{"compound": "Y₂InPb₅", "space_group": "I4/mmm, tetragonal", "method": "MACE-MPA-0 (machine-learned potential)", "remark": "without LO-TO splitting", "highest-frequency Γ mode without LO–TO splitting [cm^-1]": 117}
{"compound": "BaHgTe2", "space_group": "R-3m", "method": "PET-MAD-S 1.6 (machine-learned potential)", "remark": "without LO-TO splitting", "highest-frequency Γ mode without LO–TO splitting [cm^-1]": 111}
{"compound": "ordered CdS₀.₅Se₀.₅", "space_group": "P3m1, trigonal", "method": "DFT-PBEsol", "configurational energy (Pmc21 ordering taken as zero) [meV per atom]": 4.084}
{"compound": "ZrTiSiGe", "space_group": "Pm, monoclinic", "method": "DFT-PBE", "remark": "doubtful: it includes the strain energy of another functional's geometry", "formation energy [eV/atom]": -0.7}
{"compound": "ordered Ga₀.₅Al₀.₅P", "space_group": "P3m1, trigonal", "system": "+0.75% strain applied along the [112̄0] axis", "method": "DFT-PBE", "atomic volume [Å³ per atom]": 21}
{"compound": "Mn₂SnMoO₇", "space_group": "Cm, monoclinic", "system": "(001) plane strained biaxially by -1%", "method": "DFT (LDA)", "total magnetic moment per atom [μB per atom]": 0.9}
{"compound": "AlB₃N₂As₂", "space_group": "Cm, monoclinic", "method": "DFT-r2SCAN", "formation energy [eV/atom]": -0.3}
{"compound": "PbGe₅", "space_group": "C2/m, monoclinic", "system": "[100] axis strained by +3%, remaining dimensions unchanged", "method": "WC", "remark": "doubtful", "elastic strain energy [meV per atom]": 7.074}
{"compound": "ordered Si₀.₅Sn₀.₅", "space_group": "C2/c, monoclinic", "method": "PW91", "computed minimum direct energy gap [eV]": 0.566}
{"compound": "ordered Ta₀.₅Nb₀.₅N", "space_group": "Pm, monoclinic", "system": "-1% strain applied along the [100] axis", "method": "PET-OMat-S (machine-learned potential)", "elastic strain energy [meV per atom]": 1.349, "stress along the uniaxial loading direction (positive for tension) [GPa]": -3.771}
{"compound": "tungsten mononitride (WN)", "space_group": "P6₃mc, hexagonal", "system": "(0001) plane strained biaxially by -3.6%, remaining dimensions unchanged", "method": "DFT-PBEsol", "average nearest-neighbor distance ⟨d_NN⟩ [Å]": 1.963, "min. W–1NN distance [Å]": 1.963, "d_max from W to its first coordination shell [Å]": 2.033}
{"compound": "CuP2", "space_group": "P21/c", "system": "+0.75% shear strain between [010] and [001]", "method": "DFT (LDA)", "remark": "doubtful", "m_e* [m0]": 0.36}
{"compound": "FeCoNi", "space_group": "P3m1, trigonal", "system": "-1% strain applied along the [0001] axis", "method": "DFT (LDA)", "electronic DOS in a window of about ±0.2 eV centered on the Fermi energy [states/eV per atom]": 1.389, "mean Fermi velocity ⟨v_F⟩ [10⁵ m/s]": 2.290, "spin polarisation in the vicinity of the Fermi level [%]": -46.86, "maximum site-projected spin moment [Bohr magnetons]": 2.294}
{"compound": "ZrMn₆Al₃As₃", "space_group": "P6̄m2, hexagonal", "system": "(0001) plane strained biaxially by +3%", "method": "DFT-PBEsol", "electronic DOS in a window of about ±0.4 eV centered on the Fermi energy [states/eV per atom]": 0.588, "spin polarisation in the vicinity of the Fermi level [%]": -0.51, "maximum site-projected spin moment [Bohr magnetons]": 2.078, "elastic strain energy [meV per atom]": 26.03, "average in-plane stress (tensile positive) [GPa]": 9.697}
{"compound": "LuBi₂", "space_group": "Cmce, orthorhombic", "method": "MACE-MPA-0 (machine-learned potential)", "remark": "without LO-TO splitting", "highest-frequency Γ mode without LO–TO splitting [cm^-1]": 92}
{"compound": "In2GaAlSe6", "space_group": "R3", "method": "PET-MAD-S 1.6 (machine-learned potential)", "atomic volume [Å³ per atom]": 23}
{"compound": "TiMoRu₂", "space_group": "P4/mmm, tetragonal", "method": "PET-MAD-S 1.6 (machine-learned potential)", "formation energy [eV/atom]": -0.3}
{"compound": "Pb₂Ru₂N₃F₃", "space_group": "Fmm2, orthorhombic", "method": "SCAN", "remark": "doubtful: it includes the strain energy of another functional's geometry", "formation energy [eV/atom]": -0.6}
{"compound": "IrNi3GeSi3", "space_group": "Pm", "method": "SevenNet-l3i5 (machine-learned potential)", "bulk modulus B_0 [GPa]": 169}
{"compound": "wurtzite lithium chloride", "measured": "LiCl (cubic, Fm-3m): formation enthalpy = -408 kJ/mol", "method": "PET-OMAD-S+D3(BJ) (machine-learned potential)", "formation energy [eV/atom]": -1.9}
{"compound": "ordered Si₀.₅Ge₀.₂₅Sn₀.₂₅", "space_group": "P3m1, trigonal", "system": "+1.5% strain applied along the [112̄0] axis", "method": "GFN1-xTB (tight binding)", "atomic volume [Å³ per atom]": 25}
{"compound": "ordered GaTe₀.₅Se₀.₅", "space_group": "P6̄m2, hexagonal", "method": "PET-MAD-S 1.6+D3(BJ) (machine-learned potential)", "atomic volume [Å³ per atom]": 27}
{"compound": "TiNbCSi", "space_group": "R3m, rhombohedral", "method": "MACE-MPA-0 (machine-learned potential)", "C44 [GPa]": 64.16, "Poisson's ratio (Hill)": 0.318, "v_L (polycrystal) [km/s]": 6.793, "speed of sound (shear waves, polycrystal) [km/s]": 3.510, "Debye temperature derived from elastic moduli [K]": 489.0}
{"compound": "Ba2MnMoO6", "space_group": "Fm-3m", "system": "+4.5% biaxial strain in the (001) plane", "measured": "unstrained Ba2MnMoO6 (cubic rock-salt-ordered double perovskite, Fm-3m): ordered moment = 4.04 μB (powder, for Mn, neutron diffraction)", "method": "DFT-HSE06", "maximum site-projected spin moment [Bohr magnetons]": 4.477}
{"compound": "MnCo₃PbGe₃", "space_group": "R3, rhombohedral", "method": "DFT-PBEsol", "electronic DOS in a window of about ±0.2 eV centered on the Fermi energy [states/eV per atom]": 0.702, "spin polarisation in the vicinity of the Fermi level [%]": -55.29, "maximum site-projected spin moment [Bohr magnetons]": 2.094}
{"compound": "Mg₂TlAlCl₈", "space_group": "Cmmm, orthorhombic", "system": "pressure: 2 GPa", "method": "GLLB-SC", "computed band gap E_g [eV]": 4.0}
{"compound": "ordered MoS₀.₅Se₁.₅", "system": "atomically thin sheet, +2% in-plane uniaxial strain perpendicular to the shortest lattice vector, other dimensions fixed", "method": "WC", "computed minimum direct energy gap [eV]": 1.514}
{"compound": "Mn₂ZnTe₃", "space_group": "P3̄m1, trigonal", "method": "HSEsol", "total magnetic moment per atom [μB per atom]": 1.6}
{"compound": "InScN2", "space_group": "P3m1", "method": "MACE-MPA-0 (machine-learned potential)", "min. optical phonon freq. at Γ (imag. as negative) [cm^-1]": 63.94}
{"compound": "carbon (C)", "space_group": "Fd3̄m, cubic", "system": "(001) plane strained biaxially by +1.2%", "measured": "unstrained C (Fd-3m): volume = 5.67 Å³/atom (293 K, diffraction)", "method": "DFT-PBE", "atomic volume [Å³ per atom]": 6}
{"compound": "rock-salt lanthanum antimonide", "system": "(001) plane strained biaxially by -1%", "method": "DFT-PBE", "remark": "without LO-TO splitting", "highest-frequency Γ mode without LO–TO splitting [cm^-1]": 126}
{"compound": "rhombohedral BaTiO3", "space_group": "R3m", "system": "+0.8% biaxial strain in the (0001) plane", "measured": "unstrained BaTiO3 (R3m): volume = 12.85 Å³/atom (diffraction)", "method": "optB86b-vdW+U", "remark": "doubtful", "atomic volume [Å³ per atom]": 13}